Calculated properties

WZrMn2O8 (Cmmm), (100) surface plane, 9.7 Å thick film by PBEsol+DMFT (remark: not the ground state) => calculated band gap 0.00 eV
Ta5Cu (C2/m), (110) surface, 6.4 Å film by DFT-r2SCAN => calculated band gap 0.00 eV
RuRb2Cl4Br2 (I4/mmm), (100) surface plane, 7.1 Å thick film by DFT-HSE06 => calculated band gap 1.73 eV
CrHfN (P4/nmm), (100) surface plane, 7.7 Å thick film by DFT-PBEsol (remark: doubtful) => calculated band gap 0.00 eV
Zn2Sn2PBiSb2 (C2) by DFT-HSE06 (remark: doubtful) => calculated band gap 0.25 eV
strontium metasilicate (Pna21), (010) surface plane, 22.5 Å thick film by DFT-HSE06 => calculated band gap 5.36 eV
Sn2BaCs2S4 (C2/m), (010) surface plane, 6.2 Å thick film by DFT-HSE06 => calculated band gap 2.40 eV
AgAuCaSr (F-43m), (110) surface plane, 5.2 Å thick film by HISS => calculated band gap 0.00 eV
K2HOBr (P21/m), (100) surface plane, 19.0 Å thick film by PBE0@PBE => calculated band gap 5.70 eV
BaGaAlTe4 (P4/nbm) by HSE12 => calculated band gap 1.99 eV
Ni2RuW2Si4 (P3m1), (11-20) surface plane, 3.9 Å thick film by HISS => calculated band gap 0.00 eV
SnInZn (F-43m), (110) surface plane, 9.3 Å thick film by HISS => calculated band gap 0.00 eV
RuCs2O2Cl4 (I4/mmm), (100) surface plane, 14.5 Å thick film by DFT-PBEsol => calculated band gap 1.11 eV
Pb4S3Se (P21/m), (010) surface, 10.5 Å film by DFT (LDA) => calculated band gap 0.78 eV
copper germanium selenide (Cc) by DFT-HSE06 => calculated band gap 0.61 eV [experimental value: band gap = 0.81 eV (300 K, optical absorption edge)]
NiFe2Mn (P-6m2), (11-20) surface plane, 7.3 Å thick film by DFT-r2SCAN => calculated band gap 0.00 eV